Calculations on Ge2SeTe (Cm) (+2% biaxial strain in the (010) plane, other dimensions held) with LDA (remark: doubtful) yield a reciprocal of the direction-averaged inverse hole effective mass of 0.114 m0. Calculations on delafossite AlAuO<sub>2</sub> (R-3m, #166) with GGA-PBEsol yield a reciprocal of the direction-averaged inverse hole effective mass of 0.367 m0. With GGA-PBE, we obtain for ordered Cd<sub>0.75</sub>Zn<sub>0.25</sub>S (P3m1, #156) (+2.4% (0001) biaxial strain, out-of-plane dimension fixed) a calculated smallest direct gap of 1.317 eV. Calculations on In<sub>3</sub>I<sub>2</sub>Br (P-6m2, #187) with GGA-PBEsol yield a reciprocal of the direction-averaged inverse hole effective mass of 0.236 m0. Calculations on In<sub>2</sub>Mg<sub>2</sub>O<sub>5</sub> (C2/m, #12) with GGA-PBE yield a ΔH<sub>f</sub> of -2.00 eV/atom. With GGA-PBEsol, we obtain for TiZrS4 (R-3m) (at 10 GPa) an electronic density of states near the Fermi level (within about 0.4 eV) of 0.394 states/eV per atom. With GGA-PBEsol, we obtain for Au<sub>2</sub>HfLi (Fm-3m, #225) (at p = 2 GPa) (remark: doubtful) a cell parameter a of 6.441 Å. With PET-OMat-S (machine-learned potential), we obtain for Cr<sub>2</sub>BaSb<sub>2</sub>S (P4/mmm, #123) (remark: without LO-TO splitting) a highest-frequency Γ mode without LO–TO splitting of 296 cm⁻¹. With r²SCAN+rVV10, we obtain for SnCdZnO<sub>3</sub> (P4mm, #99) a ΔH<sub>f</sub> of -1.13 eV/atom. Calculations on wurtzite GaP (P63mc) with r²SCAN yield a volume per atom of 20.2 Å³ per atom. As measured, GaP (F-43m) has a volume of 20.24 Å³/atom (diffraction). With LDA, we obtain for ordered Na<sub>0.75</sub>Li<sub>0.25</sub>S (P-3m1, #164) a volume per atom of 19.2 Å³ per atom. With GGA-PBE, we obtain for Ca2Zn3O5 (Immm) a maximum distance from O to its first-shell neighbors of 2.121 Å.